DFT results

R-Nb2O5 (C2/m) by PBE0@PBE => calculated direct gap E_g,dir 5.586 eV [measured: Nb2O5 (orthorhombic, Pbam): band gap 3.5 eV]
rubidium magnesium fluoride (No. 221) by DFT (LDA) => density 4.381 g/cm3, average nearest-neighbor distance 2.157 Å, cell parameter a 3.983 Å, average of the 6 shortest interatomic distances from the Mg site 1.992 Å
MgPbO2 (Amm2) by SCAN => calculated band gap 0.9 eV
CuAu-ordered AlGaN2, -2% (001) biaxial strain by HSE06@PBE => calculated band gap 4.3 eV
WMo intermetallic (No. 65), -3.6% (001) biaxial strain by DFT-PBE => cell parameter a 3.061 Å, b 4.339 Å, length of lattice vector c 4.624 Å, density 15.13 g/cm3, average nearest-neighbor distance 2.655 Å, distance from molybdenum to the closest atom in its first coordination shell 2.655 Å
perovskite strontium cobaltite, -2% (001) biaxial strain by DFT-PBEsol => cell volume per atom 11 A^3/atom [measured: unstrained SrCoO3 (Pm-3m): volume 11.23 Å³/atom (diffraction)]
MnNiC2O6 (No. 148) by DFT-PBE => cell volume per atom 10 A^3/atom
Ru2PS2Br (No. 4), +0.75% (001) biaxial strain by DFT-PBEsol => calculated band gap 0.0 eV